First-principles data

At the TASK level, KLi2Sb in R-3m, no. 166 shows a m_h* (harmonic average over directions) of 0.425 m_e.
According to HSE06, CsCd4Bi3 in P4/mmm has a compression modulus of 20 GPa.
At the vdW-DF-cx level, VTiCN in R-3m, no. 166 (remark: doubtful: it includes the strain energy of another functional's geometry) shows a ΔH_f of -1.2 eV per atom.
According to HSE06, Ti5Ir in Cmmm, no. 65 has a V/N of 16 Å3/atom.
According to HSE06, K2Pb2S3 in C2/m, no. 12 has a mass density of 4.190 g/cc, a nearest-neighbor distance averaged over all atoms of 2.810 Å, an a-axis lattice constant of 14.22 Å, a b-axis length of 4.382 Å, a c lattice constant of 7.699 Å and an angle β between the conventional lattice vectors a and c of 103.5 °.
At the rMS-RPBEl level, NaRhF6 in R-3, no. 148 (remark: doubtful: it relaxed to a cell whose proportions differ from the given one's by over 8%) shows a total magnetic moment per atom of 0.2 μ_B/atom.
At the SCAN+rVV10 level, Tl2H2I3Br in Fmm2, no. 42 (under biaxial strain of -0.5% in the (001) plane) shows a calculated minimum direct band gap of 1.975 eV.
At the PBEsol level, Sr4PBiO in I4mm shows a modulus of rigidity (Hill average) of 28.48 GPa, an aggregate Young's modulus Y (VRH) of 70.35 GPa, an elastic stiffness coefficient c11 of 87.63 GPa, an elastic stiffness coefficient c12 of 27.85 GPa and an elastic stiffness coefficient c13 of 22.71 GPa.
At the PBEsol level, K2WOCl5 in I4mm, no. 107 (remark: without LO-TO splitting) shows a highest-frequency Γ mode without LO–TO splitting of 949 cm^-1.
At the HISS level, WV2N in C2/m, no. 12 shows a density of states N(E) averaged over approximately E_F ± 0.2 eV of 0.452 states/eV per atom and an average v_F of 5.688 10⁵ m/s.
According to PBEsol, VMnIrNi in Pmmm, no. 47 (+2% [100] uniaxial strain, lateral dimensions fixed) (remark: doubtful) has a total magnetic moment per atom of 0.4 μ_B/atom.
At the r2SCAN+D3(BJ)-ATM level, K2RbIrH6 in Fm-3m shows a highest Γ-point phonon frequency of the simulation cell of 2168 cm^-1.
At the AM05 level, Hf3NbCN2 in I4mm, no. 107 shows a calculated band-gap energy of 0.0 eV.
At the HSE06+BSE level, Ba2CaSe3 in P-3m1, no. 164 shows a refractive index n at 589 nm with electron-hole interaction of 2.611.
At the PBEsol level, NaCa2TaO5 in Immm, no. 71 shows a compression modulus of 117 GPa.
At the HSE06 level, Zn3CdIn2P2N8 in P1, no. 1 (remark: without LO-TO splitting) shows a highest-frequency Γ mode without LO–TO splitting of 940 cm^-1.
At the HSE06 level, MgMoO4 in P21/c shows a calculated band-gap energy of 6.1 eV. When MgMoO4 (C2/m) is measured, the optical gap is 4.97 eV (the energy at which the edge's Urbach tails converge, from 100 to 500 K, by optical absorption, on a single crystal).
According to LDA, Cs4Cd2SnSi in Amm2, no. 38 has a compression modulus of 16 GPa.
At the r2SCAN level, Au3GaAlSb5 in R3m, no. 160 (keeping the In3GaAlSb5 lattice) (remark: without LO-TO splitting) shows a highest-frequency Γ mode without LO–TO splitting of 267 cm^-1.
At the MACE-MPA-0+D3(BJ) (machine-learned potential) level, InB2AlN4 in I-4, no. 82 shows a lowest optical phonon frequency at Γ (imaginary shown as negative) of 214.8 cm^-1.
According to r2SCAN, YNaSTe in Cmmm, no. 65 has a ΔH_f of -1.8 eV per atom.
At the PBEsol level, Ga2Te3 in I4_1md, no. 109 (biaxially strained by +1.5% in the (001) plane, cell otherwise fixed) shows a calculated band-gap energy of 1.0 eV. As measured, unstrained Ga2Te3 (sphalerite, F-43m) has a band gap of 1.35 eV (298 K).
At the r2SCAN level, Na3SeO4H in P-43m, no. 215 shows a V/N of 14 Å3/atom.
At the PET-OMAD-S (machine-learned potential) level, AgPS in Pnma, no. 62 shows a V/N of 20 Å3/atom.